{"compound": "pyrite-type MnS2", "method": "r2SCAN+D4", "bulk modulus [GPa]": 68, "experimental value": "bulk modulus = 76 GPa (hauerite, powder, isothermal, static compression)"}
{"compound": "monoclinic K2WO4", "space_group": "C2/m", "method": "r2SCANh", "computed band gap [eV]": 6.07}
{"compound": "cubic BeTe", "space_group": "F-43m", "method": "HSE06+D3", "bulk modulus [GPa]": 67, "experimental value": "bulk modulus = 66.8 GPa (zinc blende (B3), powder, 300 K)"}
{"compound": "B20 CoSi", "space_group": "P2_13", "method": "AM05", "spin moment of Co [μB]": 0.00}
{"compound": "orthorhombic Cd2SnO4", "space_group": "Pbam", "method": "vdW-DF3-opt2", "energy of formation [eV per atom]": -1.49}
{"compound": "Hf2InC MAX phase", "space_group": "P63/mmc", "method": "PBE+D3", "longitudinal speed of sound [km/s]": 4.85, "transverse speed of sound [km/s]": 2.94, "Debye temperature [K]": 374, "experimental value": "Debye temperature = 330 K (211 MAX phase, calorimetric)"}
{"compound": "Al2SiO4(OH)2", "space_group": "Pnma", "method": "HSE06+D3", "energy of formation [eV per atom]": -2.56}
{"compound": "rhombohedral BiFeO3", "method": "r2SCAN+D4", "computed band gap [eV]": 1.91}